Simulation summary

Q: What does LDA give for BaCaF2Cl2 (R-3m) (at 2 GPa)?
A: The CBM effective mass is 0.86 m_0.

Q: What does PBEsol give for MnP-type iron monoarsenide (+1.6% biaxial strain in the (001) plane)?
A: The mean atomic volume is 13.2 Å³ per atom.
Measurements on unstrained FeAs (Pnma) find a volume of 13.81 Å³/atom (diffraction).